Calculations on cubic silver (Ag) (#225) with WC yield a V/N of 16.7 Å3/atom. In experiments on it, the volume is 16.87 Å³/atom (diffraction).
Calculations on MgIn (Pm-3m) with DFT (PBEsol) yield a V/N of 22.7 Å3/atom. In the lab, MgIn (P4/mmm) shows a volume of 23.03 Å³/atom (diffraction).
Calculations on In5PAs4 (I-4) (-3% uniaxial strain along [100]) with DFT (PBE) yield a V/N of 28.9 Å3/atom.
With DFT-LDA, we obtain for NbMo3N4 (P2/m) a V/N of 9.9 Å3/atom.
Calculations on In2GaSb3 (Imm2) with PET-MAD-S 1.6 (machine-learned potential) yield a V/N of 32.9 Å3/atom.
With SevenNet-l3i5 (machine-learned potential), we obtain for zinc blende ZnSe (#216) a V/N of 23.6 Å3/atom. As measured, it has a volume of 22.76 Å³/atom (diffraction).
Calculations on tetragonal zinc oxide (ZnO) (#136) (-0.75% strain applied along the [100] axis) with DFT (PBEsol) yield a V/N of 12.4 Å3/atom. As measured, unstrained ZnO (P63mc) has a volume of 11.90 Å³/atom (293 K, diffraction).
Calculations on orthorhombic KOSeV (#25) with DFT (PBEsol) yield a V/N of 22.2 Å3/atom.
With SevenNet-l3i5 (machine-learned potential), we obtain for tetragonal Ba3O9SnTi2 (#123) (+0.8% equibiaxial strain in (100)) a V/N of 13.8 Å3/atom.
Calculations on monoclinic F2Mn4O9Ti2 (#12) with PBE+U yield a V/N of 12.9 Å3/atom.
Calculations on orthorhombic Cs2PtS4Sn2 (#69) with DFT (PBEsol) yield a V/N of 32.1 Å3/atom.
Calculations on MnP-type nickel germanide (-1% strain applied along the [010] axis) with DFT (PBE) yield a V/N of 13.7 Å3/atom. Experimentally, unstrained NiGe (Pnma) has a volume of 13.40 Å³/atom (diffraction).
Calculations on Pt2Mo-type VNi2 (Immm) (-0.75% biaxial strain in the (010) plane) with MEAM (force field) (remark: doubtful: it relaxed to a cell whose proportions differ from the given one's by over 8%) yield a V/N of 12.0 Å3/atom. Measurements on unstrained VNi2 (Immm) find a volume of 11.57 Å³/atom (diffraction).
With DFT (PBEsol), we obtain for cubic GeSn (#216) a V/N of 28.8 Å3/atom.
With DFT-LDA, we obtain for cubic CsPbF3 (Pm-3m) (+0.5% uniaxial strain along [111]) a V/N of 21.0 Å3/atom. When unstrained CsPbF3 (Pm-3m) is measured, the volume is 21.77 Å³/atom (diffraction).
Calculations on KRbFBr (Pmmm) with PET-OMAD-S (machine-learned potential) yield a V/N of 26.5 Å3/atom.